DFT results

1. alpha-Sn [Fd-3m, cubic]: r²SCAN Hill-averaged Poisson ratio 0.252, empirically predicted hardness HV 3.825 GPa, vL (polycrystal) 3.704 km/s, S-wave velocity of the polycrystalline material 2.132 km/s, Debye temperature ΘD from the average sound velocity 214.7 K; vs experiment: Debye temperature 210 K (gray, calorimetric, low-temperature limit); Sn (I41/amd): longitudinal speed of sound 3.3 km/s (isotropic), transverse speed of sound 1.67 km/s (298 K); Sn (beta (white tin), I41/amd): Poisson's ratio 0.33; Sn (body-centred tetragonal, I41/amd): Vickers hardness 5.2 kgf/mm²
2. ZrRh4Ga3 [R-3m, rhombohedral]: PBEsol formation energy per atom -0.78 eV per atom
3. Hf2Co2Ag [P4/mbm, tetragonal]: PBEsol formation energy per atom -0.28 eV per atom
4. Nb2TaV2Al [C2/m]: SOGGA DOS within ~0.2 eV of EF 0.939 states/eV per atom
5. B1 NbC: WC cell volume per atom 11.0 Å³ per atom; vs experiment: volume 11.16 Å³/atom (diffraction)
6. Zn2InSb2 [Fmm2, orthorhombic]: r²SCAN cell volume per atom 25.7 Å³ per atom
7. C26H16Se2 [P2/c, monoclinic]: rVV10 computed bandgap 2.21 eV
8. SmCuGe [P4/nmm, tetragonal]: PBEsol (remark: not the ground state) formation energy per atom -0.55 eV per atom
9. MgSc4Al5 [P4/mmm, tetragonal], biaxially strained by -1.5% in the (001) plane: HSE06 DOS within ~0.2 eV of EF 0.424 states/eV per atom, total energy per atom referenced to zero strain 2.218 meV/atom, ⟨σ∥⟩ (tension positive) -1.107 GPa
10. Co8NiPt [P3m1]: rMS-RPBEl computed bandgap 0.00 eV
11. RuCu2Al4 [Cmmm, orthorhombic]: HSE06 computed bandgap 0.00 eV
12. SrIr3Ga2 [P6/mmm]: SCAN+rVV10 (remark: doubtful) DOS within ~0.2 eV of EF 0.539 states/eV per atom
13. ordered Ga0.5Al1.5BN3 [P3m1, trigonal]: r²SCAN hole effective mass (harmonic mean over directions) 0.804 m₀
14. KLuS2 [R-3m, rhombohedral]: TASK hole effective mass (harmonic mean over directions) 0.590 m₀
15. Ru4Pd5 [I4/mmm, tetragonal]: r²SCAN DOS within ~0.2 eV of EF 1.355 states/eV per atom, polycrystalline shear modulus in the Voigt-Reuss-Hill approximation 106.5 GPa, VRH Young's modulus 277.5 GPa, stiffness matrix element C11 363.6 GPa, stiffness matrix element C12 141.2 GPa, stiffness matrix element C13 186.0 GPa
16. Mg2SnTe4 [I-42m, tetragonal]: r²SCAN stiffness matrix element C13 20.51 GPa, stiffness matrix element C33 32.42 GPa, stiffness matrix element C44 17.77 GPa, Hill-averaged Poisson ratio 0.291, vL (polycrystal) 2.857 km/s, S-wave velocity of the polycrystalline material 1.552 km/s
17. Y2Pt [Pnma], +1% biaxial strain in the (100) plane: r²SCAN largest Y–ligand distance in the first coordination shell 3.055 angstrom, lattice strain Δd/d0 of the (100) planes -1.021 %
18. Ca2Zn5Al2 [P4/mmm, tetragonal]: LDA computed bandgap 0.00 eV
19. LuCu5 [P6/mmm], on the lattice of LuNi5: r²SCAN DOS within ~0.2 eV of EF 0.472 states/eV per atom
20. Hf3Ta2WN6 [P3m1, trigonal]: AM05 DOS within ~0.4 eV of EF 0.323 states/eV per atom
21. Cd2Zn4S5Te [P3, trigonal], biaxially strained by -1.5% in the (0001) plane: r²SCAN CBM effective mass 0.17 m₀
22. ordered Ba0.8Ca0.2O [I4/m, tetragonal]: PBEsol hole effective mass (harmonic mean over directions) 0.924 m₀, polycrystalline shear modulus in the Voigt-Reuss-Hill approximation 39.29 GPa, VRH Young's modulus 100.8 GPa, stiffness matrix element C11 134.2 GPa, stiffness matrix element C12 53.77 GPa
23. ordered Hg0.375Zn0.625S0.75Te0.25 [P3m1, trigonal], +1% strain along the [0001] axis, no transverse cell relaxation: r²SCAN mean nearest-neighbour (NN) spacing 2.430 angstrom, shortest S nearest-neighbour distance 2.311 angstrom, largest S–ligand distance in the first coordination shell 2.566 angstrom
24. Mg4Au3In [R-3m]: PBEsol lowest zone-center optical phonon frequency (negative if imaginary) 34.26 1/cm
25. Sn8Si7C [R3m], at 4 GPa: GFN1-xTB (tight binding) cell volume per atom 23.9 Å³ per atom
26. Li2SrNb2O7 [I4/mmm, tetragonal], biaxially strained by -0.5% in the (001) plane: HSE06 computed bandgap 3.00 eV
27. Cs2PdSe2 [Immm, orthorhombic]: HSE06 computed bandgap 1.90 eV
28. Au2In4Sn [I4mm, tetragonal], uniaxially strained by -2.4% along [001]: PBEsol DOS within ~0.2 eV of EF 0.432 states/eV per atom, total energy per atom referenced to zero strain 1.479 meV/atom, uniaxial stress (tension positive) -0.755 GPa
29. Ca2Nb2O7 [C2/m, monoclinic], biaxially strained by -1% in the (001) plane: r²SCAN total energy per atom referenced to zero strain 1.397 meV/atom, ⟨σ∥⟩ (tension positive) -1.265 GPa
30. Ni3GeS4 [Pmm2]: PBEsol DOS within ~0.4 eV of EF 0.725 states/eV per atom, energy relative to the I-42m ordering 27.54 meV/atom
31. HfS2O6 [P-3m1, trigonal]: HSE06+D3(BJ) E_onset (α = 10 μm⁻¹) 6.445 eV, optical reflectance for 589 nm light 7.964 %, index of refraction at 589 nm 1.786, k (589 nm) 0.000, index of refraction at 193 nm 2.458, k (193 nm) 0.134
32. Hf4Fe3Rh [P4/mmm, tetragonal]: MACE-MPA-0 (machine-learned potential) formation energy per atom -0.46 eV per atom